Calculated properties

## Al₂GaYO₆ (R32)
PBEsol results
me*: 0.36 mₑ

## CuAu-I-type GaSb₀.₅As₀.₅, +1.6% biaxial strain in the (110) plane
PBE results
energy relative to the unstrained structure: 3.478 meV/atom
⟨σ∥⟩ (tension positive): 1.337 GPa

## Sn₂Zn₂Au (Ccc2)
PBE results
DOS within ~0.2 eV of EF: 0.395 states/eV per atom

## rutile titanium dioxide, -3% biaxial strain in the (001) plane
Buckingham (force field) results
volume: 10 A^3/atom
observed: unstrained TiO2 (P42/mnm): volume 10.41 Å³/atom (diffraction)

## BiInCs₂BrCl₅ (I4mm), -2.25% uniaxial strain along [001], other dimensions held
PET-OMat-S (machine-learned potential) results
energy relative to the unstrained structure: 1.747 meV/atom
uniaxial tensile stress (negative in compression): -0.679 GPa

## ordered GaP₀.₅As₀.₅ (P3m1)
GLLB-SC results
orientationally averaged effective hole mass (harmonic average): 0.205 mₑ

## AlAgPtRu₂ (I4mm)
PBEsol results
volume: 14 A^3/atom

## Ni₃Pd₃CoMn (P4̄m2)
PBEsol results
DOS within ~0.2 eV of EF: 1.140 states/eV per atom
spin polarisation of the electronic states near the Fermi level: -63.03 %
largest atomic spin magnetic moment: 3.484 μB

## Cd4SSeTe2 (Pm), +2.4% biaxial strain in the (001) plane
optB88-vdW results
energy relative to the unstrained structure: 6.607 meV/atom
⟨σ∥⟩ (tension positive): 1.393 GPa

## ordered Nb₀.₇₅Ta₀.₂₅O₂ (C222), at 8 GPa
PBE results
theoretical band gap: 0.0 eV

## KYCd2Cl8 (Cm)
PET-OMAD-S+D3(BJ) (machine-learned potential) results
remark: without LO-TO splitting
top zone-centre optical mode: 315 cm⁻¹

## ordered TiNiGe₀.₂₅Si₀.₇₅ (Pm), +4.5% shear strain between [010] and [001]
PBE results
theoretical band gap: 0.0 eV

## Sr2NbPbO6 (P4/mmm)
PBE results
E_f: -2.3 eV per atom

## La2Zr2O7 (Fd-3m), -0.8% uniaxial strain along [001]
LDA results
theoretical Eg (direct): 3.800 eV

## ordered PtPdGe₀.₅Si₁.₅ (Pm), -2.4% biaxial strain in the (001) plane
PBEsol results
longest Ge bond length in the first coordination shell: 2.801 Å
out-of-plane strain ε⊥ for the (001) orientation: 2.860 %

## Sb4SSe2Te3 (Cm), +2% biaxial strain in the (001) plane
PBE+D3(BJ) results
energy relative to the unstrained structure: 4.230 meV/atom
⟨σ∥⟩ (tension positive): 1.167 GPa